DFT results

- O2 Zr1 [P4₂/nmc]: r²SCAN volume 11 Å³ per atom [measured: volume 11.16 Å³/atom (diffraction)]
- Pb6S3Se2Te [C2/m]: GGA-PBEsol volume 28 Å³ per atom
- cubic perovskite CaTiO₃: SevenNet-0+D3(BJ) (machine-learned potential) volume 12 Å³ per atom [measured: CaTiO3 (Pnma): volume 11.17 Å³/atom (diffraction)]
- La1 Rh1 Si3 [I4mm]: r²SCAN volume 18 Å³ per atom
- Co2 Ni3 [Immm]: GGA-PBEsol volume 10 Å³ per atom
- ZrSSe [P3m1]: rev-vdW-DF2 volume 24 Å³ per atom
- tetragonal SnO: PBE+D3(BJ) volume 17 Å³ per atom [measured: volume 17.46 Å³/atom (diffraction)]
- Al1 C1 Mn3 [Pm-3m]: r²SCAN (remark: doubtful) volume 12 Å³ per atom
- S1 Se1 Ti1 [P3m1]: PBE+D3(BJ) volume 19 Å³ per atom
- As1 Cd1 P1 Sn1 [R3m]: PET-MAD-S 1.6 (machine-learned potential) volume 27 Å³ per atom
- Ga2 In1 Sn3 [I-4m2]: GGA-PBE volume 26 Å³ per atom
- Ti2CrN3 [C2/m]: PET-OMat-S (machine-learned potential) volume 9 Å³ per atom
- Ga1 O3 Sc1 [R32]: GGA-PBEsol volume 11 Å³ per atom
- SbBr3 [C2/m]: PBE+D3(BJ) volume 34 Å³ per atom [measured: SbBr3 (P212121): volume 34.39 Å³/atom (diffraction)]
- As1 Cs8 I4 Mg4 Sb3 [P1]: PET-OMAD-S (machine-learned potential) volume 45 Å³ per atom
- ZrGeO4 [I41/a]: GGA-PBEsol volume 10 Å³ per atom [measured: volume 10.41 Å³/atom (diffraction)]
- HfMn3Fe3Si5Ge [P1]: GGA-PBEsol (remark: not the ground state) volume 12 Å³ per atom
- delafossite YCuO₂ [R-3m]: SevenNet-0+D3(BJ) (machine-learned potential) volume 15 Å³ per atom
- Al1 N2 W1 [P3m1]: GGA-PBE volume 11 Å³ per atom
- Li1 Pt6 Zr1 [P4/mmm]: GGA-PBE volume 16 Å³ per atom
- Pd4 S7 Se1 [R3]: PET-OMat-S (machine-learned potential) volume 18 Å³ per atom
- Fe1 Mn1 Ni1 Pd1 Pt4 [Amm2]: GGA-PBE volume 14 Å³ per atom
- I4 S3 Sb4 Se1 [Pm]: PBE+D3(BJ) volume 29 Å³ per atom
- AuIn2 [Fm-3m]: PET-OMAD-S (machine-learned potential) volume 23 Å³ per atom [measured: volume 22.91 Å³/atom (diffraction)]
- Ni1 Pd1 Sn2 [Pmn2₁]: PET-OMat-S (machine-learned potential) volume 18 Å³ per atom
- Ta2 Ti1 W3 [P2/m]: PET-OMAD-S (machine-learned potential) volume 16 Å³ per atom
- SrPd2As2 [I4/mmm]: GGA-PBE volume 21 Å³ per atom
- Cd1 Mg1 O4 Zn2 [Pm]: r²SCAN volume 13 Å³ per atom
- ferroelectric LiNbO₃: PET-MAD-S 1.6 (machine-learned potential) volume 11 Å³ per atom [measured: volume 10.61 Å³/atom (293 K, diffraction)]
- C3 Nb1 Ta1 Ti1 [Imm2]: MACE-MPA-0 (machine-learned potential) volume 11 Å³ per atom
- Al1 In1 O3 [R3c]: GGA-PBEsol volume 10 Å³ per atom
- CsCl-type YAu: GGA-PBE volume 23 Å³ per atom [measured: volume 22.54 Å³/atom (diffraction)]